* YScN₂ (R3m, no. 160): DFT-PBEsol (remark: without LO-TO splitting) highest zone-center phonon frequency 594 cm⁻¹
* Al2PSb (R-3m): DFT (LDA) volume 19.1 Å³ per atom
* Li₃NaF₄ (Pm3̄m, no. 221): PET-OMAD-S (machine-learned potential) energy of mixing from LiF and NaF in the Fm-3m structure 76.15 meV/atom
* fcc Ag, -3% biaxial strain in the (001) plane: PW91 resistivity times mean free path, ρλ (in the basal plane) 8.302 10⁻¹⁶ Ω m², resistivity times mean free path, ρλ (along c) 8.182 10⁻¹⁶ Ω m²
* B1 LiCl, +3% biaxial strain in the (110) plane: DFT (r2SCAN) density 2.042 g/cm³, mean distance to the nearest neighbour 2.565 Å, shortest distance from Cl to its first shell of neighbours 2.565 Å, longest distance from Cl to its first shell of neighbours 2.622 Å, strain normal to the (110) plane -1.529 % [expt.: unstrained LiCl (Fm-3m): density 2.07 g/cm³ (theoretical density)]
* TaHfCN (P3m1, no. 156): DFT (r2SCAN) formation energy -1.21 eV per atom
* NiTe (P6₃/mmc, no. 194), on the lattice of PdTe: DFT-PBE lowest optical phonon at the zone centre (negative if imaginary) 71.13 cm⁻¹
* AlBP₂ (R3m, no. 160): PET-OMAD-S (machine-learned potential) bulk modulus 104 GPa
* alpha-W, -1% biaxial strain in the (001) plane: DFT-PBE density of states within about 0.2 eV of the Fermi level 0.450 states/eV per atom, mean Fermi velocity 8.137 10⁵ m/s, energy relative to the unstrained cell 6.053 meV/atom, mean in-plane stress, positive in tension -5.683 GPa, Drude plasma energy (mean over directions) 7.837 eV, Drude plasma energy (in the basal plane) 7.879 eV [expt.: unstrained W (Im-3m): plasma energy 6.4 eV, plasma energy 6.41 eV (Drude fit by eye to infrared optical constants)]
* AgCuAl (P3m1): DFT-PBEsol volume 14.5 Å³ per atom
* fluorite CdF₂ (Fm3̄m, no. 225), at 2.5 GPa: PET-OMAD-S (machine-learned potential) longitudinal speed of sound in a polycrystal 4.910 km/s, transverse speed of sound in a polycrystal 2.130 km/s, elastic Debye temperature 306.6 K [expt.: CdF2 (fluorite, Fm-3m) at ambient pressure: longitudinal speed of sound 4.829 km/s (295 K, Hill average of single-crystal constants, ultrasonic pulse), transverse speed of sound 2.274 km/s (295 K, Hill average of single-crystal constants, ultrasonic pulse), Debye temperature 322.7 K (295 K, from elastic constants, Hill average of single-crystal constants, ultrasonic pulse)]
* cristobalite-like GeSe₂ (I4̄2d, no. 122): DFT (LDA) (remark: doubtful: it relaxed to a cell whose proportions differ from the given one's by over 8%) hole mass (harmonic mean over directions) 0.304 m_e